Pt2Pb7Sn (space group Cm) by PBEsol => volume 26 Å³ per atom
GeSi2O6 (space group C222), at p = 3 GPa by PBEsol => longest distance from Ge to its first shell of neighbours 1.725 Å, change in volume -2.513 %
MgZnO2 (space group R-3m), uniaxial strain ε = -1.6% along [1-100] by PBEsol => lattice constant c 14.67 Å, density 5.333 g/cm³, mean distance to the nearest neighbour 2.087 Å, shortest distance from O to its first shell of neighbours 2.080 Å, longest distance from O to its first shell of neighbours 2.151 Å, mean transverse strain 0.449 %
sinoite (disilicon dinitride oxide), uniaxial strain ε = +1.2% along [010] by PBE => lowest optical phonon at the zone centre (negative if imaginary) 170.6 cm⁻¹, mean electronic relative permittivity 3.360, long-wavelength refractive index (mean over directions) 1.833; vs experiment: unstrained Si2N2O (sinoite, Cmc21): refractive index = 1.855 (at 589 nm, greatest principal value)
Zr4Nb2N3 (space group C2/m) by MACE-MPA-0 (machine-learned potential) => volume 15 Å³ per atom
hexagonal close-packed yttrium, uniaxial strain ε = -0.75% along [11-20] by r2SCAN => lowest optical phonon at the zone centre (negative if imaginary) 85.45 cm⁻¹
GaAlN2 (space group R3m), R3m order with 50% unlike pairs by HSE06@PBE => computed band gap 3.8 eV
CuPbSTe (space group R3m) by rev-vdW-DF2 => volume 25 Å³ per atom
W2MoTi3Si3 (space group I4mm) by optB88-vdW (remark: doubtful: it includes the strain energy of another functional's geometry) => formation energy -0.2 eV per atom
Pd3Ta (space group I4/mmm), constrained to the Pd3Cu lattice by EAM (force field) (remark: without LO-TO splitting) => highest zone-center phonon 255 cm⁻¹
SnSi3O8 (space group P3), at 1.5 GPa by GLLB-SC => hole mass (harmonic mean over directions) 2.689 m_e
Ga3Al2Sb5 (space group Imm2) by PBEsol => density 5.010 g/cm³, mean distance to the nearest neighbour 2.652 Å, lattice constant a 4.346 Å, lattice constant b 21.70 Å, lattice constant c 6.128 Å, mean distance from the Sb site to its 4 nearest neighbours 2.658 Å
Ga2TeSe (space group P-6m2), uniaxial strain ε = -1.6% along [11-20] by PBE+D3(BJ) => volume 27 Å³ per atom
Zr3Al3C5 (space group P6_3/mmc), under biaxial strain of +2% in the (0001) plane by revTPSS => density of states within about 0.4 eV of the Fermi level 0.099 states/eV per atom
ZrTaC2 (space group P4/mmm) by optB86b-vdW => elastic Debye temperature 642.3 K
high tridymite (silica), uniaxial strain ε = +1.2% along [11-20] by r2SCAN => electron effective mass 0.60 electron masses; vs experiment: SiO2 (amorphous): electron mass = 0.5 m_e (film, tunnelling effective mass, thermally grown thin oxide, Fowler-Nordheim tunnelling)
HfZrGa (space group Ima2) by PET-OMAD-S (machine-learned potential) => bulk modulus 106 GPa
Ca2O (space group R-3m), constrained to the Ca2N lattice by vdW-DF-cx => lowest optical phonon at the zone centre (negative if imaginary) 105.5 cm⁻¹
SnYSbTe4, freestanding sheet by PBEsol (remark: doubtful) => electron affinity 5.2 eV
Ca4CI4 (space group I4/mmm), at p = 1.5 GPa by r2SCAN => volume 29 Å³ per atom
GaAlSbAs (space group R3m) by PBEsol+D3 => volume 25 Å³ per atom
vacancy-ordered double perovskite cesium hexachloroplatinate by PBEsol (remark: without LO-TO splitting) => highest zone-center phonon 333 cm⁻¹; vs experiment: highest zone-centre phonon = 338.9 cm⁻¹ (low-temperature Raman)
TmHg (space group Pm-3m) by PBE+D3+U => largest spin moment on one atom 1.381 μB
Cu2SnS3 (dicopper tin trisulfide) (space group Cc), uniaxial strain ε = -2.4% along [010] by LDA => volume 19 Å³ per atom; vs experiment: unstrained Cu2SnS3 (Cc): volume = 20.11 Å³/atom (diffraction)